First-principles data

cubic YRhTe (yttrium rhodium telluride) [F-43m, #216] by HSE06 hybrid DFT -> calculated minimum direct band gap 0.88 eV
rhombohedral AgBiP2Se6 [R-3, #148] by HSE06 hybrid DFT -> calculated minimum direct band gap 2.33 eV [expt.: smallest direct gap 1.67 eV (20 K, micro-thermoreflectance)]